Computed values

According to LDA+U, Ca2TiVO6 (calcium titanium vanadium oxide) [#123] has a total magnetic moment per atom of 0.1 μ_B/atom.
In experiments on CoPt (P4/mmm), the net moment is 1.2 μB/atom. According to DFT-PBEsol, L10 CoPt [P4/mmm] (spins alternating (100) planes) has a total magnetic moment per atom of 0.0 μ_B/atom.
According to vdW-DF, Sr2ZrRuO6 (strontium zirconium ruthenium oxide) [#87] has a total magnetic moment per atom of 0.2 μ_B/atom.
According to DFT (LDA), the Co-Ni-Al compound CoNi2Al3 [#123] (-1% isotropic strain within the (001) plane) has a total magnetic moment per atom of 0.0 μ_B/atom.
According to DFT-PBEsol, In2FeF4 (indium iron fluoride) [#139] has a total magnetic moment per atom of 0.6 μ_B/atom.
At the PBE+D3(BJ) level, Mo3ReS8 (molybdenum rhenium sulfide) [#187] (-1.5% isotropic strain within the (0001) plane) shows a total magnetic moment per atom of 0.0 μ_B/atom.
At the DFT-r2SCAN level, TiS (titanium sulfide) [#216] shows a total magnetic moment per atom of 0.6 μ_B/atom.
According to LDA+U, Cu2Ta2O7 [C2] has a total magnetic moment per atom of 0.0 μ_B/atom.
At the DFT-PBEsol level, La2RuAlO6 [I4/m] (-0.75% biaxial strain in the (001) plane) shows a total magnetic moment per atom of 0.1 μ_B/atom.
According to WC, a 2D sheet of NiPO3 (remark: not the ground state) has a total magnetic moment per atom of 0.4 μ_B/atom.
At the PBE+U level, GdVB4 (gadolinium vanadium boride) [#55] shows a total magnetic moment per atom of 1.2 μ_B/atom.
According to DFT-PBEsol, the Fe-Pt-Ni compound FePt2Ni9 [#123] (-2% strain applied along the [001] axis) has a total magnetic moment per atom of 0.8 μ_B/atom.